First-principles data

crystal & symmetry & functional & result & experiment \\
\hline
Li$_{4}$AuCl$_{5}$ & C2/m & r²SCANh & ΔH$_{f}$ -1.73 eV/atom & - \\
MnI$_{2}$ & P4$_{2}$/nmc & r²SCAN+U+rVV10 & largest local moment 4.50 μ_B; μ$_{0M}$ 0.00 T; FM stabilisation energy against the most favourable competing order -32.8 meV per magnetic atom & MnI2 (hexagonal, P-3m1): ordered moment = 4.6 μB (for Mn, neutron diffraction) \\
LaTaON$_{2}$ & Fmmm & HSE06 & calculated E$_{g}$ (direct) 1.68 eV; mass density 9.28 g/cc & LaTaON2 (alloy, Imma): band gap = 2.0 eV (optical measurement) \\
TaWCN & Pmm2 & r2SCAN & mass density 15.29 g/cc; energy above the convex hull of competing phases 46 meV per atom; atomisation energy per atom 7.80 eV/atom; electronic DOS g(E$_{F}$) 0.07 per eV per atom & - \\
La2Rh2CdH5 & P4/mbm & r²SCAN+D4 & mass density 7.33 g/cc; energy above the convex hull of competing phases 114 meV per atom; electronic DOS g(E$_{F}$) 0.29 per eV per atom & - \\
Sr$_{2}$PtH$_{5}$ & Cmmm & r2SCAN & ΔH$_{f}$ -0.65 eV/atom & - \\
GaHfTaO6 & P312 & HSE06 & calculated E$_{g}$ (direct) 5.31 eV & - \\
CsNa$_{2}$Bi$_{3}$F$_{12}$ & P3 & PBE & magnetic moment 0.00 μ_B/atom & - \\
NHCl & P-1 & r²SCAN+rVV10 & magnetic moment 0.00 μ_B/atom & - \\
low-cristobalite AlPO$_{4}$ & - & r2SCAN & bulk modulus 12 GPa & AlPO4 (berlinite, P3121): bulk modulus = 36 GPa (single crystal, isothermal, pressure derivative assumed 4, static compression) \\
LiRuF$_{6}$ & R-3 & r2SCAN & ΔH$_{f}$ -2.34 eV/atom & - \\
spinel CdAl$_{2}$S$_{4}$ & - & r2SCAN & average volume per atom 19.5 Å3/atom & CdAl2S4 (I-4): volume = 22.82 Å³/atom (diffraction) \\
CoMnSe$_{2}$ & P-4m2 & r²SCAN+rVV10 & mass density 4.99 g/cc; energy above the convex hull of competing phases 42 meV per atom; atomisation energy per atom 4.04 eV/atom & - \\
Pd(AsF$_{6}$)$_{2}$ & P-1 & r²SCAN+rVV10 & ΔH$_{f}$ -2.14 eV/atom & - \\
Ta$_{5}$Co$_{8}$Ga$_{3}$ & Pm-3m & r2SCAN & mass density 12.28 g/cc; energy above the convex hull of competing phases 41 meV per atom; atomisation energy per atom 5.67 eV/atom; electronic DOS g(E$_{F}$) 0.36 per eV per atom & - \\
Fe$_{2}$OsO$_{6}$ & P-31m & r2SCAN & average volume per atom 10.1 Å3/atom & - \\
FeSbO4 & P-421m & HSE06 & calculated energy band gap 3.31 eV & - \\
Cs$_{2}$La$_{2}$CoS$_{5}$ & P3m1 & r²SCAN+rVV10 & average volume per atom 29.2 Å3/atom & - \\
Na$_{2}$PO$_{3}$ & P-31m & r2SCAN & mass density 2.90 g/cc; energy above the convex hull of competing phases 7 meV per atom; atomisation energy per atom 4.65 eV/atom & - \\
antiperovskite Ca3AuN & - & r2SCAN & mass density 4.96 g/cc; energy above the convex hull of competing phases 32 meV per atom; atomisation energy per atom 3.74 eV/atom; electronic DOS g(E$_{F}$) 0.49 per eV per atom & - \\
LiCa$_{3}$ & P4/mmm & r2SCAN & ΔH$_{f}$ 0.01 eV/atom & - \\
BaCaZr$_{2}$O$_{6}$ & Cmcm & r2SCAN & magnetic moment 0.00 μ_B/atom & - \\
ZnMo$_{6}$S$_{8}$ & P1 & r2SCAN & mass density 5.40 g/cc; energy above the convex hull of competing phases 18 meV per atom; atomisation energy per atom 4.72 eV/atom; electronic DOS g(E$_{F}$) 0.59 per eV per atom & - \\
Zr2PbN (zirconium lead nitride) & P6_3/mmc, No. 194 & r2SCAN & ΔH$_{f}$ -1.10 eV/atom & - \\
Mn3Ni8ZnAl4 & P4/mmm & r2SCAN & magnetic moment 0.93 μ_B/atom & - \\
GeTaS$_{3}$ & P2$_{1}$/m & r²SCAN+rVV10 & ΔH$_{f}$ -0.80 eV/atom & - \\
vacancy-ordered double perovskite Rb2PdCl6 & Fm-3m & HSEsol & calculated E$_{g}$ (direct) 2.51 eV; mass density 3.37 g/cc; energy above the convex hull of competing phases -55 meV per atom & - \\
Na$_{3}$MnSb$_{2}$ & I-42d & r2SCAN & magnetic moment 0.67 μ_B/atom & - \\
V$_{3}$(P$_{2}$O$_{7}$)F$_{2}$ & P-3m1 & r²SCAN+U & mass density 3.23 g/cc; energy above the convex hull of competing phases 85 meV per atom & - \\
MgZnTiO4 & Imma & HSE06 & calculated energy band gap 3.90 eV & - \\
PbPdF$_{6}$ & R-3 & HSE06, on r²SCAN's cells & pressure coefficient dE_g/dp of the HSE06 bandgap -24 meV per GPa; HSE06 band gap volume deformation potential 1.33 eV & - \\
MnPt$_{4}$P$_{2}$ & P4$_{2}$/mnm & the learned potential PET-OMATPES, at its own relaxed structure and not DFT's & volume after relaxation with a machine learning potential 15.44 Å3/atom; MLIP formation energy (MLIP-relaxed structures) -0.466 eV/atom; ΔE$_{MLIP}$ vs. competing phases (all phases MLIP-relaxed) 198 meV per atom & - \\